compound  symmetry  case  measured  theory  remark  result
BaLaNiBiO6  Cm, No. 8  Ge substituting for Bi, 1 in 4  -  PBEsol  doubtful: the moment doesn't fit the electron count, so bands are partly filled on this k-mesh  net spin moment of the cell 1.296 μB; largest spin moment on one atom 0.665 μB
Mg2ZnWO6  R3, No. 146  Au substituting for Mg (site 2 of 2), 1 in 8  -  r2SCAN  -  net spin moment of the cell 1 μB; largest spin moment on one atom 0.505 μB
MnCu2O5  C2/m, No. 12  -  -  r2SCAN  -  lattice constant a 9.246 Å; lattice constant b 6.447 Å; lattice constant c 8.157 Å
Te6Se17IO6  P1, No. 1  -  -  PBEsol+D3(BJ)  doubtful: the moment doesn't fit the electron count, so bands are partly filled on this k-mesh  largest spin moment on one atom 0.114 μB
NbMoS3Se  Cm  Bi substituting for Se (next to 3 Mo), 1 in 6  -  HSE12  doubtful  net spin moment of the cell 1 μB
Y3PdAl5 (10-10) surface  P-62m, No. 189  6.0 Å film  -  HSE06  -  density of states within about 0.2 eV of the Fermi level 0.782 states/eV per atom
Na2AuCoO4  Amm2  -  -  r2SCAN  not the ground state  lattice constant a 5.664 Å; lattice constant b 3.547 Å; lattice constant c 11.03 Å; density 5.483 g/cm³; mean distance to the nearest neighbour 1.979 Å; shortest distance between two atoms 1.826 Å
ScTiIr (001) surface  Pnma, No. 62  7.7 Å film  -  PBEsol+DMFT  -  largest lasting moment of a d shell in the paramagnet 0.322 μB; largest instantaneous moment of a d shell 1.642 μB; mass enhancement of the quasiparticles 1.139
MoPt6Ni5  -  film with its surfaces parallel to the (001) planes, about 11 Å thick ({110} on the underlying tetragonal axes), with Fe for the outermost Ni  -  PBEsol  -  density of states within about 0.2 eV of the Fermi level 1.077 states/eV per atom; spin polarisation near the Fermi level -42.30 %; largest spin moment on one atom 3.103 μB
MgLa2 (110) surface  P4/mmm, No. 123  5.3 Å film  -  r2SCAN+SOC  -  density of states within about 0.2 eV of the Fermi level 1.524 states/eV per atom
Li2ZrO3 (100) surface  Cmmm, No. 65  4.2 Å film  bulk Li2ZrO3 (C2/c): smallest direct gap = 5.5 eV (powder, UV-vis diffuse reflectance)  HSE06  -  calculated smallest direct gap 5.670 eV
BaCa2Au2  I4/mmm  (100) surface, 4.8 Å film  -  r2SCAN+SOC  doubtful  density of states within about 0.2 eV of the Fermi level 0.835 states/eV per atom
PdNiIn3 (10-10) surface  P-3m1, No. 164  11.5 Å film  -  PBEsol  -  surface energy 1.3 J/m2
TiNiAl5  R3m, No. 160  Ta substituting for Ti, 1 in 4  -  AM05  doubtful: it includes the strain energy of another functional's geometry  substitution energy 0.3 eV
ScAu5 (10-10) surface  P-62m, No. 189  17.3 Å film  -  r2SCAN+SOC  -  work function 4.7 eV
Bi2S2Se  R-3m  sheet, 1 layer  -  PBEsol+D3(BJ)  -  electron affinity 5.2 eV
L21 TiCu2Al  -  -  -  GAM  -  density of states within about 0.4 eV of the Fermi level 0.499 states/eV per atom
Co2Pt2Ni3 (11-20) surface  R-3m, No. 166  3.9 Å film  -  r2SCAN  doubtful  spin polarisation near the Fermi level -49.28 %
Zr2AuAg (110) surface  P4mm, No. 99  4.9 Å film  -  HSE06  -  calculated band gap 0.0 eV
La6ZnBi2  P-62m  (10-10) surface, 22.4 Å film  -  r2SCAN  -  work function 2.8 eV
Ti6RuFe  -  (100) film, about 11 Å thick ({110} on the underlying tetragonal axes), with Ni for the outermost Fe  -  PBEsol  -  mean distance to the nearest neighbour 2.564 Å; height between the outermost atoms 8.386 Å; distance from a replaced site to the nearest atom of the rest of the film 2.487 Å
NbCo5 (100) surface  Cmmm, No. 65  7.1 Å film  -  HSE06  -  calculated band gap 0.0 eV
KBiS2 (10-10) surface  P-3m1, No. 164  10.5 Å film  -  PBEsol+D3(BJ)  -  ionization energy 4.8 eV
Mg2PdGa3  P63/mmc, No. 194  Al substituting for Ga, 1 in 18  -  HSE03  -  density of states within about 0.4 eV of the Fermi level 0.241 states/eV per atom